formula & symmetry & system & functional & remark & result & measured \\
\hline
SrSc2SnO6 & R32 & - & LAK & doubtful: it includes the strain energy of another functional's geometry & formation energy -3.0 eV atom⁻¹ & - \\
In6Sb5Bi & P-4m2 & - & r²SCAN & - & formation energy -0.2 eV atom⁻¹ & - \\
Pb4C3Ge & Amm2 & - & r²SCAN & - & DOS within ~0.2 eV of E$_F$ 0.168 states/eV per atom & - \\
Ga$_5$AlN$_6$ & R3 & - & PBE+D4 & - & directional harmonic mean hole mass ⟨1/m$_h$*⟩⁻¹ 0.448 m_e & - \\
Fe$_3$Co$_3$S$_8$ & R$\bar{3}$m & biaxial ε$_∥$ = -1.5%, (0001) plane & LDA & - & DOS within ~0.4 eV of E$_F$ 0.814 states/eV per atom; spin polarization P close to the Fermi level -25.24 %; largest local magnetic moment (spin contribution) 1.335 μB & - \\
CaZnO2 & R3m & - & r²SCAN & - & directional harmonic mean hole mass ⟨1/m$_h$*⟩⁻¹ 1.468 m_e & - \\
NbN & Fm-3m & - & GGA-PBE & - & DOS within ~0.2 eV of E$_F$ 0.497 states/eV per atom; Fermi-surface average of v$_F$ 8.303 10⁵ m/s; G$_{Hill}$ 134.7 GPa; polycrystalline Young's modulus (Hill) 353.0 GPa; C11 657.2 GPa; C12 135.4 GPa & shear modulus 165 GPa (Voigt average of elastic constants measured by neutron scattering), Young's modulus 400 GPa (sound velocity), C11 608 GPa (295 K, neutron scattering), C12 134 GPa (295 K, neutron scattering) \\
zinc-blende GaP & F-43m & - & GGA-PBE & - & atomic volume 21 Å³/atom & volume 20.24 Å³/atom (diffraction) \\
SnTiS$_4$ & P2/m & - & PBE+D3(BJ) & - & formation energy -0.9 eV atom⁻¹ & - \\
KLaTi2O6 & Amm2 & +2% biaxial strain in the (001) plane & HSE & - & theoretical minimum direct band gap 3.574 eV & - \\
ordered Hf$_{0.75}$Ti$_{0.25}$O$_2$ & P2/m & at 6 GPa & GW (G₀W₀@PBE) & - & theoretical minimum direct band gap 4.188 eV & - \\
ordered MoTe$_{1.75}$S$_{0.25}$ & Cm & biaxial ε$_∥$ = -3%, (001) plane & rev-vdW-DF2 & doubtful & strain energy E$_s$ 15.38 meV atom⁻¹ & - \\
In$_2$AlP$_2$Bi & P3m1 & - & PET-OMAD-S (machine-learned potential) & - & formation energy -0.1 eV atom⁻¹ & - \\
NbZrO$_4$ & P$\bar{4}$m2 & -1.5% biaxial strain in (110), no Poisson relaxation & GGA-PBE & - & DOS within ~0.2 eV of E$_F$ 0.647 states/eV per atom; strain energy E$_s$ 6.657 meV atom⁻¹; ⟨σ$_∥$⟩ (tension positive) -6.462 GPa & - \\
Co$_6$PtNi & P$\bar{6}$m2 & - & PET-OMat-S (machine-learned potential) & - & incompressibility 154 GPa & - \\
Ge2ScGa3S8 & C222 & - & GGA-PBE & - & DOS within ~0.4 eV of E$_F$ 0.208 states/eV per atom & - \\
CdZn$_2$O$_3$ & I$\bar{4}$m2 & - & PET-MAD-S 1.6+D3(BJ) (machine-learned potential) & - & lowest optical-branch frequency at the BZ center (negative for an imaginary mode) 77.93 cm^-1 & - \\
GeTiCSn & Pmm2 & - & LDA & - & DOS within ~0.2 eV of E$_F$ 0.608 states/eV per atom & - \\
hexagonal close-packed palladium & - & - & PW91 & doubtful & Fermi-surface average of v$_F$ 2.329 10⁵ m/s & - \\
AgMg$_4$As$_3$ & P$\bar{6}$m2 & - & revPBE & - & DOS within ~0.2 eV of E$_F$ 0.248 states/eV per atom & - \\
ordered Hf$_{0.5}$Ti$_{0.5}$N & P4/mmm & constrained to the HfZrN$_2$ lattice & PET-MAD-S 1.6 (machine-learned potential) & - & C44 102.2 GPa; Poisson's ratio (Voigt–Reuss–Hill average) 0.216; aggregate compressional wave velocity V$_P$ 5.990 km/s; transverse elastic wave velocity in the polycrystal 3.606 km/s; Debye temperature from elastic constants 520.2 K & - \\
beta-MgPd$_3$ & Pm$\bar{3}$m & - & GGA-PBE & doubtful & Fermi-surface average of v$_F$ 3.486 10⁵ m/s & - \\
Cs$_2$AuScCl$_6$ & Pmn2$_1$ & at 4 GPa & GGA-PBE & - & lattice parameter a 3.910 Å; unit cell dimension b 9.004 Å; c 15.19 Å; calculated density 4.474 g/cm3; mean NN distance 2.611 Å; mean Sc-site bond distance (CN = 6) 2.513 Å & - \\
wurtzite cadmium monosulfide & - & biaxial ε$_∥$ = -1.6%, (0001) plane & GW (G₀W₀@PBE) & - & theoretical minimum direct band gap 1.792 eV & unstrained CdS (wurtzite, P63mc): band gap 2.5 eV \\